{"compound": "BiYO2Te", "space_group": "I4mm", "system": "+2.4% uniaxial strain along [100]", "method": "GW (G₀W₀@PBEsol)", "calculated smallest direct gap [eV]": 1.822}
{"compound": "Mo3S4Se2", "system": "sheet, +1% biaxial strain in its plane", "method": "HSE06@PBE", "calculated smallest direct gap [eV]": 2.248}
{"compound": "Sn2MgO3", "space_group": "P4/nmm", "method": "rev-vdW-DF2", "calculated smallest direct gap [eV]": 1.671}
{"compound": "Mg2SiO4", "space_group": "Fd-3m", "system": "+3.6% shear strain between [001] and [110]", "experimental value": "unstrained Mg2SiO4 (forsterite, Pnma): band gap = 7.8 eV", "method": "HSE06+D3(BJ)", "calculated smallest direct gap [eV]": 6.547}
{"compound": "ordered Ga0.625Al0.375N", "space_group": "Cm", "system": "Cm order with 58% unlike pairs", "method": "HSE06@PBE", "calculated smallest direct gap [eV]": 4.059}
{"compound": "W3MoS8", "space_group": "Imm2", "system": "+0.8% biaxial strain in the (010) plane", "experimental value": "Mo0.25W0.75S2 (alloy, P63/mmc): optical gap = 1.9 eV (1 layer, reflectance contrast at room temperature)", "method": "PBE+D3(BJ)", "calculated smallest direct gap [eV]": 1.551}
{"compound": "cubic GeTe", "space_group": "Fm-3m", "method": "LDA", "remark": "doubtful: the gap is so narrow that the bands may be crossed or inverted", "calculated smallest direct gap [eV]": 0.100}
{"compound": "GaP", "system": "+2.4% biaxial strain in the (001) plane", "experimental value": "unstrained GaP (zincblende, F-43m): smallest direct gap = 2.78 eV (300 K)", "method": "GW (G₀W₀@PBE)", "calculated smallest direct gap [eV]": 2.024}